Calculated properties

DFT (PBEsol) run on orthorhombic dichromium boride finished: atomic volume = 9.1 A^3/atom; vs experiment: Cr2B (I4/mcm): volume = 9.67 Å³/atom (diffraction)
anisotropic Eliashberg theory in PBEsol run on CaLa₃P₂Se₂ (R3̄m) finished: Tc (aniso. Eliashberg) = 0.0 K